Formula & Space group & System & Method & Calculated min. direct gap [eV] & expt. \\
\hline
BeZnTe2 & P-4m2 & - & GW (G0W0 from r2SCAN) & 3.014 & - \\
MgCdZn$_{2}$Se$_{4}$ & No. 38 & - & TASK & 2.745 & - \\
aluminum antimonate (AlSbO$_{4}$) & No. 14 & - & B1WC & 3.498 & - \\
orthorhombic MgSiN2 & Pna21 & +1.5% biaxial strain in the (100) plane & HISS & 6.712 & MgSiN2 (Pna21): smallest direct gap = 6.35 eV (film, optical transmittance) \\
Cs$_{2}$HgClBr$_{3}$ & No. 71 & - & optB88-vdW & 1.796 & - \\
Ga3AlP2As2 & Pmm2 & - & DD-r2SCANH & 2.254 & - \\
CaMg2In2N4 & Cm & - & GW (G0W0 from r2SCAN) & 1.570 & - \\
pyrite-type zinc peroxide & - & -0.5% (110) biaxial strain & QSGW & 6.506 & - \\
trigonal AgC2N3 & P3121 & +2% uniaxial strain along [1-100] & PBEsol+D3 & 3.318 & - \\
CdB2ZrS3O3 & P1 & - & SCAN+rVV10 & 2.883 & - \\
K2HfCl2I4 & C2/m & -1.2% uniaxial strain along [001] & RS-DDH & 4.007 & - \\
monoclinic Cu$_{2}$SiS$_{3}$ & - & strained +5.4% in shear between [010] and [100] & ωB97X & 7.460 & unstrained Cu2SiS3 (Cc): band gap = 2.56 eV (powder) \\